## radium (Im-3m), (110) facet, 14.3 Å thick film
DFT (r2SCAN) results
E_surf: 0.3 J/m^2

## nickel(II) chromate (C2/m)
DFT (LDA) results
volume: 9 Å³/atom
lab value: NiCrO4 (Cmcm): volume 11.57 Å³/atom (diffraction)

## PtNiSi (P3m1), (11-20) facet, 5.8 Å thick film
r2SCAN+rVV10 results
vacuum work function: 5.0 eV

## CaPd2As2 (I4/mmm)
DFT (r2SCAN) results
density of states N(E) averaged over approximately EF ± 0.2 eV: 0.364 states/eV per atom

## cadmium dichloride (P-4m2), 2D sheet, 2-layer slab
r2SCAN+rVV10 results
direction-averaged hole mass mh (harmonic mean): 1.345 mₑ

## ScInAlGaO6 (Cm)
SevenNet-l3i5 (machine-learned potential) results
compression modulus: 139 GPa

## HfVSe4 (P2/m)
DFT-PBE results
total magnetic moment per atom: 0.2 μB per atom

## t-zirconium oxide, substitutional Y impurity at the Zr site, 1-in-8 replacement
DFT-PBEsol results
substitution energy: 2.2 eV

## Pb2SSe (R-3m), (11-20) facet, 8.5 Å thick film
DFT-PBE results
calculated direct gap Eg,dir: 1.341 eV
lab value: bulk PbS0.5Se0.5 (alloy, Fm-3m): band gap 0.33 eV (300 K)

## Y5Ir3 (P4/ncc), substitutional La impurity at the Y site (10-fold site), 1-in-20 replacement
DFT-PBE results
substitution energy: 0.5 eV

## CsCl-type LiAg (Pm-3m), (110) surface, 13.4 Å film
revPBE results
remark: doubtful
density of states N(E) averaged over approximately EF ± 0.2 eV: 0.315 states/eV per atom

## layered hexagonal aluminium nitride, (10-10) facet, 17.2 Å thick film
DFT (r2SCAN) results
ionization potential: 4.7 eV
lab value: AlN (P63mc): ionisation energy 9.5 eV (air-exposed epitaxial film, unchanged after sputter and anneal, synchrotron ARUPS)

## TaPtS3Se (Pm), 2D sheet, 1-layer slab
DFT (r2SCAN) results
remark: doubtful: it includes the strain energy of another functional's geometry
formation energy per atom: -0.7 eV atom⁻¹

## Si2CGe (P-4m2), substitutional Sb impurity at the Ge site, 1-in-8 replacement
DFT-PBE results
unit-cell edge length a: 3.500 Å
lattice constant c: 5.131 Å
average bond length at the dopant site (4 nearest neighbors): 2.494 Å
ΔV/V (per-atom volumes): 1.849 %

## Hf2Ru2AsP (P-6), substitutional Si impurity at the As site (next to 6 Hf and 3 Ru), 1-in-6 replacement
DFT (LDA) results
unit-cell edge length a: 6.374 Å
lattice constant c: 7.654 Å
average bond length at the dopant site (9 nearest neighbors): 2.621 Å
ΔV/V (per-atom volumes): -0.198 %

## Ni2In-type Zr2Al, neutral Al-on-Zr antisite defect (14-fold site), 36-atom simulation cell
DFT-PBEsol results
density of states N(E) averaged over approximately EF ± 0.4 eV: 0.823 states/eV per atom

## InGaTe5 (I-4), (100) facet, 4.0 Å thick film
DFT-PBEsol results
remark: doubtful: the cell's symmetry or starting geometry may have kept it from a lower structure
conduction band minimum below the vacuum level: 4.9 eV

## Al2S3 (R-3c), Cl substituting for S, 1 in 18
DFT-PBE results
unit-cell edge length a: 6.098 Å
lattice constant c: 16.63 Å
average bond length at the dopant site (4 nearest neighbors): 2.640 Å
ΔV/V (per-atom volumes): 1.471 %

## lanthanum monotelluride, (001) slab, thickness ≈ 10 Å
DFT-PBE results
vacuum work function: 2.7 eV

## copper monoxide (P42/mmc)
SevenNet-0 (machine-learned potential) results
formation energy per atom: -0.6 eV atom⁻¹
lab value: CuO (monoclinic, C2/c): formation enthalpy -155.2 kJ/mol, or -0.8043 eV/atom (298 K)

## CuInSn2P4 (I-4), neutral missing Sn atom (site 1 of 2), vs. pure elements, 32 atoms/cell
DFT (r2SCAN) results
remark: doubtful: it includes the strain energy of another functional's geometry
formation energy E_f: 3.8 eV

## ThAl2 (Fd-3m), substitutional Ni impurity at the Al site, 1-in-16 replacement
DFT (r2SCAN) results
unit-cell edge length a: 7.988 Å
average bond length at the dopant site (6 nearest neighbors): 2.727 Å
ΔV/V (per-atom volumes): -1.759 %

## Si3C2Ge (I-4m2), (100) surface, 8.2 Å film
PBE+D3(BJ) results
remark: doubtful: it includes the strain energy of another functional's geometry
E_surf: 1.5 J/m^2

## Cs3AlF6 (Fm-3m), H substituting for F, 1 in 24
DFT-PBE results
substitution energy: 4.9 eV